DFT results

Crystal & Symmetry & Case & experiment & Method & Remark & Result \\
\hline
PtLi$_{2}$O$_{3}$ & C2/m & - & band gap = 2.3 eV (UV-visible reflectance) & r²SCAN+rVV10 & - & theoretical band gap 2.42 eV \\
WIrO$_{5}$ & Amm2 & $\mathrm{N_{O}}$ (next to 2 Ir and 1 W), 1 in 20 & - & DFT-r2SCAN & doubtful & energy of substitution 2.66 eV \\
TiTa2NbC4 & P4mm & - & - & DFT-PBEsol & - & minimum optical phonon frequency ω$_{min}$ at the Γ point (imaginary modes negative) 125.6 cm⁻¹ \\
Rh$_{2}$LaSi$_{2}$N(100) & I4/mmm & 8.0 Å film & - & DFT-PBEsol & - & surface energy σ 1.92 J m-2 \\
Li$_{3}$HTeO$_{4}$ & P2$_{1}$/m & neutral $\mathrm{Li_{Te}}$, 36-atom cell & - & mBEEF & - & theoretical largest energy gap near the Fermi level 2.041 eV; theoretical electronic gap between occupied and empty levels 1.302 eV \\
AlMnSi & I4mm & - & - & DFT-PBEsol & - & lattice parameter a 3.000 Å; c-axis lattice parameter 7.936 Å; crystallographic density D$_{x}$ 5.115 g cm⁻³; average nearest-neighbour interatomic distance 2.432 Å; shortest nearest-neighbor distance 2.399 Å \\
D03 WTa$_{3}$(110) & - & 6.9 Å film & - & DFT-HSE06 & doubtful: it includes the strain energy of another functional's geometry & surface energy σ 2.91 J m-2 \\
InLuBa$_{2}$Se$_{5}$ & P2$_{1}$ & neutral $\mathrm{v_{In}}$, 36-atom cell, from the pure elements & - & AM05 & doubtful: it includes the strain energy of another functional's geometry & formation enthalpy 3.35 eV \\
VZr$_{2}$CN$_{2}$ & P3m1 & $\mathrm{Mo_{V}}$, 1 in 4 & - & DFT-r2SCAN & - & DOS within ~0.4 eV of E$_{F}$ 0.413 states/eV per atom \\
Sc$_{3}$C$_{2}$ & R-3c & $\mathrm{Hf_{Sc}}$, 1 in 18 & - & vdW-DF3-opt2 & doubtful: it includes the strain energy of another functional's geometry & energy of substitution -0.21 eV \\
GaCuZr & P-6m2 & neutral $\mathrm{Cu_{i}}$, 36-atom cell, from the pure elements & - & r²SCAN+D3(BJ)-ATM & - & formation enthalpy 0.80 eV \\
Ga$_{2}$RhSr$_{6}$(10-10) & P-62m & 7.6 Å film & - & r²SCAN+SOC & - & workfunction 2.52 eV \\
SnY$_{5}$S$_{4}$(100) & I4/m & 13.3 Å film & - & DFT-r2SCAN & - & surface energy σ 0.85 J m-2 \\
Pd$_{7}$LaAs$_{2}$(100) & I4/mmm & 4.1 Å film & - & DFT-HSE06 & doubtful & DOS within ~0.2 eV of E$_{F}$ 0.448 states/eV per atom \\
FeCuCa$_{2}$O$_{3}$S(100) & P4/nmm & 7.5 Å film & - & DFT-HSE06 & - & ionization potential (IP) 4.06 eV \\
HfTi4NbN6 & Pm & - & - & HISS & - & DOS within ~0.4 eV of E$_{F}$ 0.303 states/eV per atom \\
WTaN & P4/nmm & - & - & SevenNet-0 (machine-learned potential) & - & E$_{f}$ -0.72 eV atom⁻¹ \\
CsRb3Ir2Cl2Br10 & Pmm2 & - & - & PET-OMat-S (machine-learned potential) & - & polycrystalline transverse sound velocity 1.005 km s⁻¹; Debye temperature from elastic constants 103.2 K \\
Sn$_{2}$Ca$_{3}$Sr$_{3}$Si & P-62c & - & - & DFT-PBEsol & - & V/N 32.4 Å3/atom \\
ZrTl$_{2}$S$_{3}$ & P2$_{1}$/m & neutral $\mathrm{v_{Zr}}$, 24-atom cell, from the pure elements & - & DFT-r2SCAN & doubtful: it includes the strain energy of another functional's geometry & formation enthalpy 8.03 eV \\
CaOCl & C2/m & - & - & r²SCAN+D3(BJ) & doubtful & m$_{e}$* 1.29 m0 \\
Ni$_{2}$CoFe$_{2}$(10-11) & R-3m & 8.5 Å film & - & DFT-r2SCAN & doubtful: the cells may differ in a second way, such as a distortion that only some of them made, so their differences needn't come from the stated change & average nearest-neighbour interatomic distance 2.388 Å; slab thickness between the outermost nuclei 7.269 Å; shortest nearest-neighbor distance 2.357 Å \\
Cd4HgS4Se & Imm2 & - & - & TASK & - & theoretical band gap 1.69 eV \\
BaMgSi & Pnma & neutral Mg-on-Ba antisite, 24-atom cell, from the pure elements & - & WC & doubtful: it includes the strain energy of another functional's geometry & formation enthalpy 1.53 eV \\
B2 FeSi & - & $\mathrm{Au_{Fe}}$, 1 in 16 & - & DFT-r2SCAN & doubtful & DOS within ~0.4 eV of E$_{F}$ 0.386 states/eV per atom; spin polarisation near the Fermi level 21.47 %; total spin moment m$_{s}$ of the cell 1.806 μB; largest atomic spin magnetic moment 0.838 μB \\
D022 Al$_{3}$Ta & - & $\mathrm{Re_{Al}}$ (site 1 of 2), 1 in 27 & - & vdW-DF3-opt1 & doubtful: it includes the strain energy of another functional's geometry & energy of substitution 1.61 eV \\
MoTaS$_{3}$Se & P-3m1 & neutral $\mathrm{Se_{S}}$ (site 3 of 3), 36-atom cell, from the pure elements & - & DFT-HSE06 & doubtful: it includes the strain energy of another functional's geometry & formation enthalpy 0.46 eV \\
Pd$_{3}$Ta$_{2}$ & I4/mmm & - & - & HSEsol & - & theoretical band gap 0.00 eV \\
Sn3SiGe & R3m & - & - & DFT-r2SCAN & - & alloy formation enthalpy from the R3m parent compounds Sn$_{3}$Ge$_{2}$ and Sn$_{3}$Si$_{2}$ 2.950 meV per atom \\
TaVO$_{4}$(010) & P2$_{1}$/c & 9.4 Å film & - & DFT (LDA) & - & workfunction 5.33 eV \\
MgCdZn8Te10 & P1 & neutral Te vacancy (site 9 of 10), 40-atom cell, from the pure elements & - & r²SCAN+D3(BJ)-ATM & - & formation enthalpy 3.40 eV \\
VFr$_{2}$OF$_{5}$ & I4mm & $\mathrm{S_{O}}$, 1 in 4 & - & DFT-PBEsol & doubtful: the cell isn't fully relaxed & theoretical largest energy gap near the Fermi level 1.705 eV; theoretical electronic gap between occupied and empty levels 1.705 eV \\